Simulation summary

* La2AgSb2O (space group C2/m, #12): BLYP density of states within about 0.4 eV of the Fermi level 0.175 states/eV per atom
* NpGa3 (space group P4/mmm, #123), +0.75% uniaxial strain along [110]: optB86b-vdW (remark: not the ground state) density of states within about 0.4 eV of the Fermi level 1.661 states/eV per atom, largest spin moment on one atom 3.473 μB [measured: unstrained NpGa3 (Pm-3m): ordered moment = 1.5 μB (for Np, Mössbauer spectroscopy)]
* C10H4Bi2S2 (space group P21/c), -1% biaxial strain in the (001) plane: PBEsol+D3(BJ) density of states within about 0.4 eV of the Fermi level 0.093 states/eV per atom
* Sc5Hf3As8 (space group R-3m, #166): HSE density of states within about 0.4 eV of the Fermi level 0.271 states/eV per atom
* W5MoN6 (space group P3m1), +1% biaxial strain in the (0001) plane: WC density of states within about 0.4 eV of the Fermi level 0.685 states/eV per atom
* LaCu3O4 (space group Pm-3n, #223): HSE density of states within about 0.4 eV of the Fermi level 0.307 states/eV per atom
* HfCoGe (space group Pnma, #62): BLYP (remark: doubtful: the average over energy may be far from the value at the Fermi level itself, and can even change the other way) density of states within about 0.4 eV of the Fermi level 0.697 states/eV per atom
* Au6Sn5 (space group C2/c, #15), +1.5% biaxial strain in the (001) plane: GGA-PBEsol (remark: doubtful: the k-mesh, or the interpolation on it, may be too coarse) density of states within about 0.4 eV of the Fermi level 0.383 states/eV per atom
* PtSbS (space group P2_13, #198), at 6 GPa: LDA density of states within about 0.4 eV of the Fermi level 0.411 states/eV per atom
* Ta3W2Co (space group Cmmm, #65), on the lattice of Ta3W2Mo: GGA-PBEsol density of states within about 0.4 eV of the Fermi level 0.783 states/eV per atom, spin polarisation near the Fermi level 10.01 %, largest spin moment on one atom 0.992 μB
* ordered TaW4.5Mo0.5 (space group P-3m1, #164): GGA-PBEsol density of states within about 0.4 eV of the Fermi level 0.394 states/eV per atom
* BaSrCaFeO6 (space group I-4m2, #119): r²SCAN+rVV10 density of states within about 0.4 eV of the Fermi level 0.356 states/eV per atom, spin polarisation near the Fermi level -87.08 %, largest spin moment on one atom 2.395 μB
* InAu2Bi (space group Pmmn, #59): r²SCAN density of states within about 0.4 eV of the Fermi level 0.368 states/eV per atom
* NbSTe (space group Cm, #8), at 1.5 GPa: r²SCAN (remark: doubtful: the average over energy may be far from the value at the Fermi level itself, and can even change the other way) density of states within about 0.4 eV of the Fermi level 0.619 states/eV per atom
* MnSb4 (space group Fmmm, #69): r²SCAN density of states within about 0.4 eV of the Fermi level 0.498 states/eV per atom, largest spin moment on one atom 3.717 μB
* TaNb2Mo8 (space group C2/m): GGA-PBEsol density of states within about 0.4 eV of the Fermi level 0.524 states/eV per atom, shear modulus (Hill average) 110.8 GPa, Young's modulus (Hill average) 290.4 GPa, Poisson's ratio (Hill average) 0.311, longitudinal speed of sound in a polycrystal 6.115 km/s, transverse speed of sound in a polycrystal 3.203 km/s
* Ti6CrNi5 (space group Cmmm): HISS density of states within about 0.4 eV of the Fermi level 0.501 states/eV per atom
* SrFeCr2O8 (space group P-3m1): HSE (remark: doubtful: the cells may be in different spin or electronic states, so their differences needn't come from the stated change) density of states within about 0.4 eV of the Fermi level 0.188 states/eV per atom, largest spin moment on one atom 4.011 μB
* ordered Zr0.5Ti2.5Fe2Cu (space group I4/mmm, #139): r²SCAN density of states within about 0.4 eV of the Fermi level 0.707 states/eV per atom
* La3Ni2S6 (space group I4/mmm, #139): r²SCAN+rVV10+SOC density of states within about 0.4 eV of the Fermi level 0.462 states/eV per atom
* Ni6Cu2Sn4BiSb (space group P1, #1), on the lattice of Ni6Au2Sn4BiSb: GGA-PBEsol density of states within about 0.4 eV of the Fermi level 0.505 states/eV per atom
* Na3Cu3Zn2NiO6 (space group P31m, #157): r²SCAN (remark: doubtful: the average over energy may be far from the value at the Fermi level itself, and can even change the other way) density of states within about 0.4 eV of the Fermi level 0.325 states/eV per atom
* Mg2Cu3Ge (space group P63/mmc): GGA-PBEsol density of states within about 0.4 eV of the Fermi level 0.230 states/eV per atom
* Zr3Si5C6Ge2 (space group P3m1, #156): rev-vdW-DF2 density of states within about 0.4 eV of the Fermi level 0.225 states/eV per atom